1. NbLi2PO6 (R-3, No. 148): optPBE-vdW electron effective mass m* 1.52 m₀
2. AuAg2 (Cmcm, No. 63), on the lattice of Ag2In: r²SCAN mean distance to the closest neighbouring atom 2.966 angstrom, ⟨d⟩ from the Au site to its 12 NNs 2.988 angstrom
3. MoRb2Cl4Br2 (I4/mmm, No. 139): PBEsol+SOC net spin moment 0.22 Bohr magnetons per atom
4. VCuCdO4 (Cm, No. 8): GGA-PBEsol (remark: doubtful) volume per atom 11.2 Å³/atom; vs measured: VCuCdO4 (Cmcm): volume 12.72 Å³/atom (diffraction)
5. SnIn2ZnSr (I4mm, No. 107): r2SCAN+rVV10 (remark: doubtful: it includes the strain energy of another functional's geometry) formation energy from the elements -0.41 eV atom⁻¹
6. GeSe (P3m1, No. 156): rVV10 density ρ 4.645 g cm⁻³, mean distance to the closest neighbouring atom 2.623 angstrom, a-axis length 3.796 angstrom, lattice parameter c 4.343 angstrom, ⟨d⟩ from the Se site to its 3 NNs 2.623 angstrom; vs measured: GeSe (Pnma): density 5.6 g/cm³
7. AlAs, -0.5% biaxial strain in the (111) plane: MACE-MPA-0 (machine-learned potential) E(ε) − E(0) 0.611 meV atom⁻¹, average in-plane stress (tensile positive) -0.842 GPa
8. Sr3BaS4 (P4/mmm, No. 123): PET-OMat-S (machine-learned potential) elastic tensor component C44 23.37 GPa, ν_VRH 0.235, vL (polycrystal) 4.777 km s⁻¹, aggregate shear-wave velocity VS 2.811 km s⁻¹, Debye temperature derived from elastic moduli 300.3 K
9. Al4GaTi5 (P4/mmm, No. 123): DFT-LDA volume per atom 15.2 Å³/atom
10. CdPt4 (R-3m, No. 166): r²SCAN density ρ 18.66 g cm⁻³, mean distance to the closest neighbouring atom 2.807 angstrom, a-axis length 2.824 angstrom, lattice parameter c 34.50 angstrom, ⟨d⟩ from the Cd site to its 12 NNs 2.831 angstrom
11. ZrHfN2 (Pmmn): GGA-PBEsol formation energy from the elements -1.98 eV atom⁻¹
12. LaRhGa3 (I4mm), on the lattice of LaRhSi3: HSE (remark: without LO-TO splitting) maximum zone-center phonon frequency (no LO-TO splitting) 287 cm⁻¹